Calculated properties

formula & symmetry & system & expt. & theory & remark & result \\
\hline
Mo2SSeTe2 & Pm & on the lattice of Ti2SSeTe2 & - & LDA+SOC & - & DOS within ~0.2 eV of EF 0.481 states/eV per atom \\
Mo2IrRh & P4/mmm & +0.8% biaxial strain in the (001) plane & - & DFT-HSE06 & - & atomic volume 14.5 Å^3/atom \\
ZnIn2GeO6 & R3, No. 146 & - & - & r²SCAN+D3(BJ) & - & harmonic average of the effective mass of holes over crystal directions 1.876 m₀ \\
LaYTl2Te3S & Pm, No. 6 & - & - & PET-MAD-S 1.6 (machine-learned potential) & - & atomic volume 35.1 Å^3/atom \\
ordered Hg0.5Zn0.5S & Pna2_1, No. 33 & - & - & vdW-DF3-opt1 & - & ΔHf -0.54 eV atom⁻¹ \\
L1₂-ordered Pt3Ag & - & uniaxial strain ∥ [001]: -1.6% & - & EAM (force field) & - & softest optical mode frequency at q = 0 (negative if unstable) 99.86 cm-1 \\
NaAlS2 & R3m, No. 160 & - & - & DFT-PBEsol & - & second-order elastic constant C13 21.76 GPa; second-order elastic constant C33 120.3 GPa; second-order elastic constant C44 19.69 GPa; Hill-averaged Poisson ratio 0.269; longitudinal acoustic velocity (polycrystalline average) 6.400 km s⁻¹; transverse elastic wave velocity in the polycrystal 3.598 km s⁻¹ \\
ordered GaSb0.4As0.6 & I-4m2, No. 119 & - & - & DFT-PBEsol & - & softest optical mode frequency at q = 0 (negative if unstable) 45.06 cm-1 \\
BaAuGe3 & I4mm, No. 107 & - & - & DFT-HSE06 & - & ΔHf -0.45 eV atom⁻¹ \\
geikielite (magnesium titanium trioxide) & R-3, No. 148 & biaxially strained by +1% in the (11-20) plane & unstrained MgTiO3 (R-3): highest zone-centre phonon = 714 cm⁻¹ (powder, 293 K, Raman spectroscopy) & DFT-PBEsol & without LO-TO splitting & highest Γ-point phonon frequency 695 cm-1 \\
InGeSb & R-3m, No. 166 & - & - & DFT-HSE06 & - & DOS within ~0.2 eV of EF 0.098 states/eV per atom \\
SrCo2Ge2 & I4/mmm & - & a = 4.071, c = 10.683 Å (powder XRD) & DFT-r2SCAN & - & lattice constant a 3.988 Å; unit cell dimension c 10.98 Å; density 6.674 g cm⁻³; average nearest-neighbor distance ⟨dNN⟩ 2.497 Å \\
CaSrZnN2 & I4mm, No. 107 & - & - & DFT-HSE06 & - & computed band gap Eg 1.67 eV \\
Sc2AlN3 & C2/c & - & - & DFT-r2SCAN & - & atomic volume 10.4 Å^3/atom \\
ZrGe & F-43m & - & - & SCAN & - & energy relative to the Fm-3m phase 1040 meV atom⁻¹ \\
Cs2PbZnF6 & Fm-3m, No. 225 & cell parameters taken from Rb2PbZnF6 & - & DFT-r2SCAN & - & average nearest-neighbor distance ⟨dNN⟩ 2.286 Å; average nearest-neighbor distance at the 12-coordinate Cs site 3.140 Å \\
KAgBiCl6 & C2, No. 5 & - & - & DFT-HSE06 & - & computed band gap Eg 0.00 eV \\
CaSrF2 & R-3m & - & - & DFT-HSE06 & - & computed band gap Eg 0.00 eV \\
BaCuSi2 & R-3m, No. 166 & - & - & PET-OMAD-S (machine-learned potential) & - & compression modulus 63 GPa \\
MgAg2GeO4 & I-4, No. 82 & - & - & MACE-MPA-0 (machine-learned potential) & - & atomic volume 14.5 Å^3/atom \\
ordered Ge0.6Si0.4 & R-3m, No. 166 & biaxially strained by +3% in the (0001) plane & - & CAM-B3LYP & - & computed minimum vertical band gap 3.119 eV; strain energy 24.92 meV atom⁻¹; direction-averaged in-plane stress σip (positive for tension) 5.823 GPa \\
AsFCl2 & Cm & - & - & r²SCAN+D3(BJ) & doubtful: it relaxed to a cell whose proportions differ from the given one's by over 8%; without LO-TO splitting & highest Γ-point phonon frequency 582 cm-1 \\
Nb3CrC4 & Pm-3m & -2% biaxial strain in the (001) plane & - & DFT-r2SCAN & - & density 7.483 g cm⁻³; average nearest-neighbor distance ⟨dNN⟩ 2.171 Å; smallest first-neighbour distance of niobium 2.171 Å; longest Nb–neighbour distance in the first coordination sphere 2.230 Å; ε⊥ (normal to the (001) plane) 0.690 % \\
bismuth triselenide & P2_1/m, No. 11 & -4.5% (100) biaxial strain, out-of-plane dimension fixed & - & PET-MAD-S 1.6 (machine-learned potential) & - & strain energy 30.52 meV atom⁻¹; direction-averaged in-plane stress σip (positive for tension) -3.774 GPa \\
YAu & Cmcm & - & - & HSEsol & - & computed band gap Eg 0.00 eV \\
Ba3AsBr3 & Pm-3m, No. 221 & - & - & DFT-r2SCAN & without LO-TO splitting & highest Γ-point phonon frequency 114 cm-1 \\
Ba3B2Ti3O12 & P-62m, No. 189 & - & volume = 13.03 Å³/atom (diffraction) & PET-OMat-S+D3(BJ) (machine-learned potential) & - & atomic volume 13.0 Å^3/atom \\
ordered HfSe0.5S0.5 & Imma, No. 74 & - & - & PET-OMat-S (machine-learned potential) & - & ΔHf -1.14 eV atom⁻¹ \\
VPt2Al & Fm-3m, No. 225 & - & - & LDA (VWN) & - & DOS within ~0.2 eV of EF 1.248 states/eV per atom; mean Fermi velocity ⟨vF⟩ 2.558 10⁵ m/s; spin polarization ratio near the Fermi energy 43.94 %; maximum local spin moment 1.273 Bohr magnetons \\
ordered Mg0.75Zn0.25S & R3m, No. 160 & - & - & MS1 & - & atomic volume 22.1 Å^3/atom \\
Ra2AuInO4 & P4/mmm, No. 123 & - & - & r²SCAN+D3(BJ) & - & computed band gap Eg 1.88 eV \\
V4NiPd & Cmmm, No. 65 & - & - & DFT-HSE06 & - & DOS within ~0.2 eV of EF 0.653 states/eV per atom \\